* Cr2FeCoO6 [R3, rhombohedral], -1% biaxial strain parallel to (11-20): SevenNet-0 (machine-learned potential) cell volume per atom 10.2 Å³/atom
* fcc Pt: r2SCAN meta-GGA cell volume per atom 15.3 Å³/atom [lab value: volume 15.09 Å³/atom (diffraction)]
* InGaO3 [R32, rhombohedral], in the unit cell of InAlO3: DFT (PBEsol) calculated lowest direct band-gap energy E_dir 2.257 eV [lab value: unstrained InGaO3 (β-Ga2O3 type, C2/m): band gap 3.3 eV (approximate)]
* PtRhCo2 [R-3m, rhombohedral]: DFT (PBE) net spin moment 1.14 μB/atom
* Ba2ZrPbO6 [P4/mmm, tetragonal]: GLLB-SC hole conductivity effective mass (directional harmonic mean) 0.618 mₑ
* YLi2B2C [I4/mmm, tetragonal]: DFT (PBEsol) ρ × λ parallel to the c axis 33.70 10⁻¹⁶ Ω m²
* HfZr2GeO8 [Amm2, orthorhombic]: DFT (PBEsol) calculated VBM–CBM gap 2.55 eV
* ordered GeSe0.4Te0.6 [R-3m, rhombohedral], at a pressure of 1 GPa: PET-OMat-S (machine-learned potential) cell volume per atom 24.8 Å³/atom
* MgAl2ZrO6 [R32, rhombohedral], at a pressure of 3 GPa: DFT (PBE) cell volume per atom 9.5 Å³/atom
* ordered InAs0.5Sb0.5 [P3m1, trigonal], +2% biaxial strain parallel to (0001): DFT (PBE) lattice constant a 4.616 Å, lattice parameter c 7.377 Å, density 5.201 g/cm3, average nearest-neighbor distance ⟨dNN⟩ 2.754 Å, shortest center-to-vertex distance in the In coordination polyhedron 2.694 Å, distance from In to its farthest first-shell neighbor 2.884 Å
* Cd2SbI [R-3m, rhombohedral]: DFT (PBE) density 6.342 g/cm3, average nearest-neighbor distance ⟨dNN⟩ 3.060 Å, lattice constant a 4.402 Å, lattice parameter c 22.16 Å, ⟨dNN⟩ (Sb site, 6-fold coordination) 2.967 Å
* CaAl2S4, sheet: HSE06@PBE IP 6.04 eV
* Na6CSe [P-6m2]: DFT (PBE) DOS near EF (about ±0.2 eV) 0.219 states/eV per atom
* Zn2SnGeO6 [R3, rhombohedral], +2% biaxial strain parallel to (0001): PET-OMAD-S (machine-learned potential) strain energy per atom 9.896 meV atom⁻¹, mean in-plane stress (negative in compression) 7.329 GPa
* niggliite (PtSn): PW91 DOS near EF (about ±0.2 eV) 0.369 states/eV per atom, mean Fermi speed 9.642 10⁵ m/s
* TaMo2N3 [P-3m1, trigonal]: PET-MAD-S 1.6 (machine-learned potential) lowest q = 0 optical phonon frequency ν_opt (minus sign if imaginary) 74.75 cm^-1
* ordered MnS0.8Se0.2 [Cm, monoclinic]: MACE-MPA-0 (machine-learned potential) (remark: without LO-TO splitting) top zone-centre optical mode 261 cm^-1
* ScMnCo [Imma]: SevenNet-0 (machine-learned potential) (remark: not the ground state) cell volume per atom 13.7 Å³/atom
* BiRuFe2O6 [R3, rhombohedral], at a pressure of 5 GPa: DFT (PBE) (remark: not the ground state) cell volume per atom 11.6 Å³/atom
* ordered Mg0.75Zn0.25O [Pm-3m, cubic]: r2SCAN+rVV10 formation energy per atom -2.67 eV per atom
* RuPtPdNi [Pmmm], on the lattice of FePtPdNi: DFT (PBE) net spin moment 0.00 μB/atom
* rhombohedral KNbO3 [R3m, rhombohedral]: DFT (PBE) VRH shear modulus G 29.52 GPa, aggregate Young's modulus Y (VRH) 80.55 GPa, ν_VRH 0.364, longitudinal sound velocity vl (polycrystalline) 5.571 km s⁻¹, polycrystalline transverse sound velocity 2.575 km s⁻¹, Debye temperature (elastic) 363.4 K
* Ge3S5Se, 2D form: DFT (PBE) (remark: doubtful) IP 5.92 eV
* ordered In0.5Ga0.5N [P3m1, trigonal], +1.5% biaxial strain parallel to (0001): DFT-LDA lattice constant a 3.374 Å, lattice parameter c 5.410 Å, density 6.618 g/cm3, average nearest-neighbor distance ⟨dNN⟩ 1.987 Å, shortest center-to-vertex distance in the In coordination polyhedron 2.097 Å, distance from In to its farthest first-shell neighbor 2.158 Å